crystal  symmetry  method  average volume per atom [Å³/atom]  experimental value
LiLa3SnTe3  P21/m  r2SCAN+rVV10  33.3  -
MoReB4  P-6m2  r²SCAN  9.3  -
RbKW2O6  Fm-3m  r²SCAN  12.3  -
Ca5Si4B30  Amm2, orthorhombic  r²SCAN  11.4  -
NiPt8  I4/mmm  r²SCAN  14.9  -
LaGaN2  P4/nmm, tetragonal  r²SCAN  13.8  -
EuMg3(BF4)8  C2/m, monoclinic  r2SCAN+rVV10  11.7  -
Rb2BaO2  P-3m1, trigonal  r²SCAN  25.8  -
Ba10La2Cu3O6N6  Immm  r²SCAN  20.7  -
cobalt mononitride  P42/mnm, tetragonal  r²SCAN  10.4  -
Os2VGe  Fm-3m  r2SCAN+rVV10  13.6  -
Cu2MgSiSe3S  Cm  r2SCANh  21.0  -
Mo2Pt  C2/m, monoclinic  r²SCAN  15.4  -
CsYMgSe3  Cmcm, orthorhombic  r2SCAN+rVV10  31.0  -
Ga8AsBr8Cl7  C2, monoclinic  rev-vdW-DF2  29.7  -
Y2Sn3S6  C2/m, monoclinic  HSE06+D3  24.5  -
NaTaN2  Pna21, orthorhombic  r²SCAN  15.5  -
ScNiSi  Pnma, orthorhombic  r²SCAN  14.7  volume = 14.81 Å³/atom (diffraction)
Ag2MgGeTe4  I-42m, tetragonal  r2SCAN+rVV10  31.4  -
Ce6TaN8  Fm-3m  r²SCAN  16.3  -
BaPdSe  Cmcm  r2SCANh  27.8  -
Ba3AuI5  Pnma  r2SCAN+rVV10  39.6  -
LiMgSbO4  I-4, tetragonal  r²SCAN  11.2  -
Sr3Ca3RhPd2  P-6, hexagonal  r²SCAN  28.8  -